Computed values

- SrPtNi [No. 74]: r2SCAN calculated band gap E$_{g}$ 0.00 eV
- In5As4P [Imm2]: GFN1-xTB (tight binding) atomic volume 27.8 Å3/atom
- Au2MgSiTe4 [No. 82]: PET-MAD-S 1.6 (machine-learned potential) atomic volume 30.5 Å3/atom
- ZnPb$_{3}$Te$_{4}$ [No. 215]: TM E$_{f}$ -0.08 eV atom⁻¹
- Be$_{3}$Zn$_{3}$Se$_{5}$Te [No. 156]: r2SCAN lowest Γ-point phonon frequency excluding acoustic modes (imaginary reported as negative) 34.23 cm^-1
- InAl$_{4}$P$_{5}$ [No. 160], (0001) plane strained biaxially by +1%: BLYP+D3(BJ) strain energy 2.384 meV per atom, average in-plane normal stress (+ tensile, − compressive) 1.732 GPa
- GaScN$_{2}$ [No. 12]: r2SCAN theoretical density 5.650 g/cm3, average distance from each atom to its closest neighbor 2.141 Å, cell parameter a 16.04 Å, b-axis lattice constant 3.094 Å, cell parameter along the c axis 5.357 Å, conventional unit-cell parameter β 108.9 degrees
- TiTa2W3N6 [P3m1]: HSE06 atomic volume 10.2 Å3/atom
- CaGa$_{2}$SiP$_{4}$ [No. 121]: r2SCAN atomic volume 22.1 Å3/atom
- BaCu$_{2}$P$_{2}$ [No. 129]: PBEsol atomic volume 17.4 Å3/atom
- NbSe2IBr [P-1]: HSE06+D3(BJ) (remark: doubtful) reciprocal of the direction-averaged inverse hole effective mass 1.208 m_0
- Ba$_{2}$RuTlO$_{6}$ [No. 225], fixed Ba$_{2}$RuAlO$_{6}$ cell: HSE06 max. atomic spin moment m$_{s}$ 1.728 Bohr magnetons
- Be$_{2}$Zn$_{3}$S$_{4}$Se [No. 119]: r2SCAN cell parameter a 3.691 Å, cell parameter along the c axis 26.44 Å, theoretical density 3.885 g/cm3, average distance from each atom to its closest neighbor 2.247 Å, shortest bond length from Be to its first coordination sphere 2.163 Å, longest Be–neighbour distance in the first coordination sphere 2.246 Å
- In$_{2}$Ga$_{2}$AlP$_{5}$ [No. 160]: PET-MAD-S 1.6 (machine-learned potential) atomic volume 22.4 Å3/atom
- RbTlSn2Cl6 [R3]: PET-OMAD-S (machine-learned potential) atomic volume 31.9 Å3/atom
- disilicon dinitride oxide [No. 36], -4.5% biaxial strain parallel to (010), zero out-of-plane strain: B3PW91 calculated band gap E$_{g}$ 7.78 eV
- Rb$_{2}$NaCe$_{3}$S$_{6}$ [No. 12]: r2SCAN E$_{f}$ -2.12 eV atom⁻¹
- chalcopyrite-type CuPN$_{2}$, uniaxial strain ∥ [001]: +1.6%: r2SCAN average transverse strain -0.603 %
- PtTlF6 [C2/m]: LDA (remark: doubtful: it includes the strain energy of another functional's geometry) E$_{f}$ -1.69 eV atom⁻¹
- HfTaNbC3 [P3m1], -1.2% biaxial strain in the (11-20) plane: rev-vdW-DF2 average DOS within approximately ±0.2 eV of the Fermi level 0.282 states/eV per atom
- MgLa4Ga [P4/mmm]: BEEF-vdW (remark: doubtful) average DOS within approximately ±0.2 eV of the Fermi level 1.448 states/eV per atom
- Sc4As3S [Cmmm], on the lattice of Sc4As3Se: MACE-MPA-0 (machine-learned potential) (remark: without LO-TO splitting) highest Γ-point phonon frequency 251 cm^-1
- Bi$_{5}$SbWO$_{12}$ [No. 1], (010) plane strained biaxially by +3%: r2SCAN (remark: without LO-TO splitting) highest Γ-point phonon frequency 834 cm^-1
- CaSnSe$_{2}$ [No. 166]: HSE06 calculated band gap E$_{g}$ 1.48 eV
- Al4PAs2Sb [I-42m]: HSE06 (remark: without LO-TO splitting) highest Γ-point phonon frequency 415 cm^-1
- RbNaZn2P2 [P-3m1]: SevenNet-0 (machine-learned potential) E$_{f}$ -0.45 eV atom⁻¹
- Ir$_{2}$P$_{2}$TeS [No. 4]: LDA E$_{f}$ -0.65 eV atom⁻¹
- MgWPd$_{6}$ [No. 123]: HSE06 (remark: without LO-TO splitting) highest Γ-point phonon frequency 249 cm^-1
- BeZn4S3Se2 [R3m]: MACE-MPA-0 (machine-learned potential) single-crystal elastic constant C44 26.08 GPa, ν (Hill average) 0.302, v$_{L}$ (polycrystal) 4.974 km s⁻¹, transverse wave speed c$_{T}$ in a polycrystalline solid 2.647 km s⁻¹, elastic Debye temperature θ$_{D}$ 322.0 K
- PdTe2 [P-3m1]: SCAN+rVV10 atomic volume 23.7 Å3/atom; vs experimental value: volume = 23.90 Å³/atom (113 K, diffraction)
- Ba$_{2}$Ag$_{3}$In [No. 8]: r2SCAN resistivity ρ at 300 K 71.0 uOhm cm
- Cd$_{2}$Hg$_{2}$SeTe$_{3}$ [No. 160]: PBEsol lowest Γ-point phonon frequency excluding acoustic modes (imaginary reported as negative) 17.98 cm^-1